First-principles data

PBE predicts that GdPt [Pnma] has an E_f of -1.22 eV atom⁻¹. Measurements on it find a formation enthalpy of -218.6 kJ/mol (powder, direct synthesis calorimetry). vdW-DF-cx predicts that KGaSnSe4 [I222] has an E_f of -0.67 eV atom⁻¹.